Simulation summary

formula & space group & case & functional & remark & result & experiment \\
\hline
tetragonal Ru$_{4}$Ir$_{5}$(100) surface & #139 & 8.1 Å thick layer & DFT (PBEsol) & - & electron work function 4.79 eV & - \\
tetragonal RbAuC$_{2}$(110) surface & #123 & 15.8 Å thick layer & HSE12+SOC & - & computed band gap E$_{g}$ 2.94 eV & - \\
cubic MgRhNiIn(110) surface & #216 & 6.6 Å thick layer & HSE06 hybrid DFT & - & computed band gap E$_{g}$ 0.00 eV & - \\
chalcopyrite copper aluminum disulfide & #122 & platinum atom occupying an aluminum lattice site (Pt$_\text{Al}$), 1 in every 8 substituted & revM06 & - & computed largest energy gap near the Fermi level 1.991 eV; computed electronic gap between occupied and empty levels 0.000 eV; maximum spin magnetic moment on a single atom 0.513 μB & CuAlS2 (I-42d): band gap = 3.55 eV (as the free exciton's energy, at 10 or 77 K, by photoluminescence, on a single crystal) \\
hexagonal Ti$_{3}$Ir$_{3}$Si$_{2}$Ge & #174 & - & DFT (PBEsol) & - & average DOS within approximately ±0.4 eV of the Fermi level 0.676 states/eV per atom & - \\
tetragonal iron trigallide & #136 & niobium atom occupying an iron lattice site (Nb$_\text{Fe}$), 1 in every 8 substituted & r2SCAN+rVV10 & doubtful & substitution energy 1.48 eV & - \\
tetragonal BaSrZr$_{2}$O$_{6}$(100) surface & #121 & 11.6 Å thick layer & DFT (PBEsol) & - & ⟨d$_{NN}$⟩ 2.138 angstrom; film thickness measured between the outermost atomic centers 10.68 angstrom; shortest interatomic distance 1.927 angstrom & - \\
rhombohedral Ta$_{3}$V$_{3}$Nb & #148 & - & DFT (PBEsol) & - & volume 15.7 Å³/atom & - \\
tetragonal silver thiogallate & - & - & SevenNet-l3i5 (machine-learned potential) & - & volume 22.2 Å³/atom & volume = 21.30 Å³/atom (diffraction) \\
cubic Ir$_{2}$ZnAl & #225 & - & WC & - & average DOS within approximately ±0.2 eV of the Fermi level 0.264 states/eV per atom; average electron speed at the Fermi level 9.251 10⁵ m/s & - \\
orthorhombic TaWMoP$_{3}$ & #25 & neutral tungsten vacancy (V$_\text{W}$) (site 1 of 2), 48-atom simulation cell & r2SCAN meta-GGA & - & average DOS within approximately ±0.4 eV of the Fermi level 0.332 states/eV per atom & - \\
trigonal LaSc$_{2}$NO$_{2}$ & #164 & neutral lanthanum vacancy (V$_\text{La}$), 54-atom supercell, elemental reference states & r2SCAN meta-GGA & - & E$_{f}$ 0.96 eV & - \\
chalcopyrite copper indium diselenide & #122 & rhenium atom occupying an indium lattice site (Re$_\text{In}$), 1 in every 8 substituted & HSE06 hybrid DFT & - & computed largest energy gap near the Fermi level 0.594 eV; computed electronic gap between occupied and empty levels 0.594 eV & undoped CuInSe2 (chalcopyrite, I-42d): band gap = 1.04 eV \\
triclinic SrCaIrAuIn$_{4}$ & #1 & - & DFT-LDA & doubtful: it includes the strain energy of another functional's geometry & alloy formation enthalpy from the Amm2 parent compounds Sr$_{2}$IrAuIn$_{4}$ and Ca$_{2}$IrAuIn$_{4}$ 2.952 meV/atom & - \\
monoclinic Na$_{5}$InS$_{4}$ & #11 & tin atom occupying an indium lattice site (Sn$_\text{In}$), 1 in every 4 substituted & r2SCAN meta-GGA & - & substitution energy 1.58 eV & - \\
tetragonal YNb$_{2}$Al$_{4}$ & #139 & neutral aluminum antisite on the niobium site (Al$_\text{Nb}$), 28-atom simulation cell & DFT (PBEsol) & doubtful: the average over energy may be far from the value at the Fermi level itself, and can even change the other way & average DOS within approximately ±0.4 eV of the Fermi level 0.598 states/eV per atom & - \\
monoclinic Au$_{5}$Ag$_{2}$In$_{3}$ & #15 & - & MACE-MPA-0 (machine-learned potential) & - & lowest Γ-point phonon frequency excluding acoustic modes (imaginary reported as negative) 18.10 1/cm & - \\
hexagonal NiCu & #194 & - & WC & - & average DOS within approximately ±0.2 eV of the Fermi level 0.895 states/eV per atom; average electron speed at the Fermi level 3.209 10⁵ m/s & - \\
α-gallium(III) oxide & #167 & tantalum atom occupying a gallium lattice site (Ta$_\text{Ga}$), 1 in every 16 substituted & r2SCAN meta-GGA & doubtful: the run may have ended in a false, metastable or unconverged electronic or spin state & unit cell dimension a 5.029 angstrom; unit-cell edge length c 13.57 angstrom; ⟨d$_{NN}$⟩ (dopant site, 6-fold coordination) 2.080 angstrom; volume change per atom 2.776 % & - \\
monoclinic Al$_{6}$P$_{5}$As & #5 & - & HSE06 hybrid DFT & - & θ$_{D}$^el 527.0 K & - \\
tetragonal V$_{4}$MoIr$_{5}$ & #123 & - & r2SCAN+SOC & - & computed band gap E$_{g}$ 0.00 eV & - \\
tetragonal Sr$_{2}$Pb$_{2}$Sb$_{2}$O & #107 & - & DFT-LDA & doubtful: it includes the strain energy of another functional's geometry & enthalpy of formation -1.05 eV per atom & - \\
orthorhombic Ag$_{3}$BrI$_{2}$(010) surface & #44 & 13.5 Å thick layer & DFT (PBEsol) & - & E$_{vac}$ − E$_{VBM}$ 5.76 eV & - \\
orthorhombic ordered InP$_{0.5}$As$_{0.5}$(100) surface & #31 & 10.6 Å thick layer & HSE06 hybrid DFT & - & computed band gap E$_{g}$ 1.53 eV & - \\